Computed values

Within r2SCAN, PtIrNb$_{2}$Si$_{2}$ [P2$_{1}$/c, monoclinic] (2/2 superlattice) is found to have a formation energy per atom of -0.90 eV per atom.
Within PBEsol, AgNiCu$_{2}$Co$_{2}$ [Cm, monoclinic] (2/2 superlattice) is found to have a total magnetic moment per atom of 0.60 μB per atom.
Within SG4, GaAlNb$_{2}$Zr$_{2}$ [P4/nmm, tetragonal] (2/2 superlattice) is found to have a near-Fermi-level density of states (DOS, window half-width ≈ 0.4 eV) of 0.839 states/eV per atom.
Sc$_{2}$LiNaS$_{4}$ [P3m1, trigonal] (3/3 superlattice) was studied in HSE06, where its strong-absorption onset (α = 10 μm⁻¹) equals 3.678 eV, its optical reflectance for 589 nm light equals 18.53 %, its 589 nm refractive index equals 2.511, its 589 nm extinction coefficient equals 0.000, its 193 nm refractive index equals 2.234 and its 193 nm extinction coefficient equals 1.743.
Within TASK, RbLaS2 [R-3m, no. 166] (remark: doubtful) is found to have a m$_{h}$* (harmonic average over directions) of 0.938 m_e.
Experimentally, CaSi2 (P-3m1) has a volume of 22.25 Å³/atom (diffraction). AlB2-type CaSi$_{2}$ was studied in PET-OMAD-S (machine-learned potential), where its volume equals 19.8 A^3/atom.
KHSO$_{3}$ [P$\bar{1}$, triclinic] was studied in PBEsol, where its formation energy per atom equals -1.49 eV per atom.
Within r2SCAN, AlWMoNb [P4/mmm, tetragonal] (1/1 superlattice) is found to have a formation energy per atom of -0.01 eV per atom.
AlPd$_{2}$Ca [Pmmn, orthorhombic] was studied in PBEsol, where its near-Fermi-level density of states (DOS, window half-width ≈ 0.4 eV) equals 0.380 states/eV per atom.
Ba2HFI2 [P-4m2] (superlattice period 1 + 1) was studied in LDA, where its volume equals 26.7 A^3/atom.
Within r²SCAN+D3(BJ), a 2D slab of AlGaSeS (parallel bilayer, Se-on-Se stacking) (remark: doubtful) is found to have an IP of 5.10 eV.
MgAsP [C222] (2 + 2 superlattice) was studied in SG4, where its electron band mass equals 0.15 m_e.
Within PBEsol, CaNaCl$_{3}$ [R3c, rhombohedral] is found to have an electron band mass of 0.41 m_e.
Within LDA, GeGaBiSe [P3m1, trigonal] (remark: doubtful: it includes the strain energy of another functional's geometry) is found to have a formation energy per atom of -0.14 eV per atom.
Within PBE0-1/3, NbTaLi$_{2}$O$_{4}$ [P$\bar{6}$m2, hexagonal] (1/1 superlattice) is found to have a calculated band gap E$_{g}$ of 3.52 eV.
ordered Mg$_{2.5}$Cd$_{2.5}$Y [Pmmm, orthorhombic] (1/1 superlattice) was studied in r2SCAN, where its volume equals 23.0 A^3/atom.
Within PET-OMat-S (machine-learned potential), Al$_{2}$InGd [P4/mmm, tetragonal] is found to have a modulus of rigidity (Hill average) of 47.94 GPa, a VRH Young's modulus of 116.5 GPa, an elastic constant C$_{11}$ of 126.0 GPa, an elastic constant C$_{12}$ of 50.69 GPa, an elastic constant C$_{13}$ of 33.98 GPa and an elastic constant C$_{33}$ of 123.8 GPa.
CaIrO3 [Cmcm] was studied in r2SCAN, where its formation energy per atom equals -1.90 eV per atom.
Pt$_{2}$W [Immm, orthorhombic] was studied in PET-MAD-S 1.6 (machine-learned potential), where its formation energy per atom equals -0.35 eV per atom.
Within r2SCAN, PbSeS [P2/m, monoclinic] (1/1 superlattice) is found to have a median optical excitation energy of 3.666 eV.
FeRu$_{2}$Sc$_{3}$ [P4/mmm, tetragonal] was studied in PBEsol, where its near-Fermi-level density of states (DOS, window half-width ≈ 0.4 eV) equals 0.989 states/eV per atom, its spin polarization ratio near the Fermi energy equals -42.60 % and its largest local magnetic moment (spin contribution) equals 1.777 Bohr magnetons.
Experimentally, IrHf (phase not stated) has a formation enthalpy of -196.1 kJ/mol (crystal structure not reported). Within optB88-vdW, IrHf [P4/mmm, tetragonal] is found to have a formation energy per atom of -0.95 eV per atom.
SnGeSi2C2 [I-4m2] (1 + 1 superlattice) was studied in PET-OMat-S (machine-learned potential), where its volume equals 16.2 A^3/atom.
La2Y2PTeSe2 [P2/m] (2 + 2 superlattice) was studied in MACE-MPA-0 (machine-learned potential), where its formation energy per atom equals -1.74 eV per atom.